DFT results

- CMg2NTi4 [P-3m1], -3% strain applied along the [0001] axis: DFT (PBEsol) N(E) within ~0.2 eV of E_F 0.701 states/eV per atom, strain energy 8.494 meV/atom, uniaxial tensile stress (negative in compression) -6.205 GPa
- CS2 [Cmce], at p = 0.5 GPa: r2SCAN+D3(BJ) calculated E_gap 3.09 eV
- Fe3Al [Fm-3m]: optB88-vdW calculated E_gap 0.00 eV [measured: band gap 0 eV (metallic, no gap)]
- Ac2BrILa4O8 [I4/mmm]: DFT (PBEsol) hole eff. mass (directional harmonic avg.) 1.651 mₑ
- PdRuTi6 [Pm-3]: MACE-MPA-0 (machine-learned potential) (remark: doubtful: the cell is unstable against strain in DFT) Hill-averaged shear modulus G_H 18.92 GPa, modulus of elasticity (Hill average) 54.32 GPa, C11 167.5 GPa, C12 127.0 GPa, C44 18.07 GPa, ν_H 0.436
- Ag2AuGa4 [C2/m]: r2SCAN meta-GGA heat of formation -0.01 eV atom⁻¹
- Zr3B4 [Immm]: PET-OMat-S (machine-learned potential) volume 12.2 Å³/atom
- Au2Cr [I4/mmm]: PBEsol+DMFT maximum dynamically screened moment of a d shell in the paramagnetic state 4.257 μB, max. d-shell μ_inst 4.354 μB
- Ba6GeO2Si [I-42m], +3% strain applied along the [110] axis: DFT (PBEsol) calculated E_gap 0.00 eV
- MgVO3 [R-3], no spin: r2SCAN+D3(BJ)-ATM volume 9.7 Å³/atom [measured: MgVO3 (Cmmm): volume 13.88 Å³/atom (diffraction)]
- AgAuIn2Pd2 [P3m1], (0001) in-plane biaxial strain of +2%: r2SCAN meta-GGA (remark: doubtful) strain energy 10.55 meV/atom
- NbSe [Cmcm]: r2SCAN meta-GGA bulk modulus K 156 GPa
- La4Zn3 [R-3]: DFT (PBEsol) N(E) within ~0.4 eV of E_F 1.103 states/eV per atom, Hill-averaged shear modulus G_H 16.09 GPa, modulus of elasticity (Hill average) 43.26 GPa, C11 71.90 GPa, C12 34.81 GPa, C13 31.23 GPa
- AgF6Pt [R-3], +3% strain applied along the [1-100] axis: r2SCAN meta-GGA volume 13.7 Å³/atom
- C12H6Se6 [C2/c]: r2SCAN+D3(BJ) m_e* 1.99 mₑ
- CNNbY [P-6m2]: PET-MAD-S 1.6 (machine-learned potential) Hill-averaged shear modulus G_H 132.9 GPa, modulus of elasticity (Hill average) 326.1 GPa, C11 372.2 GPa, C12 110.1 GPa, C13 101.2 GPa, C33 420.8 GPa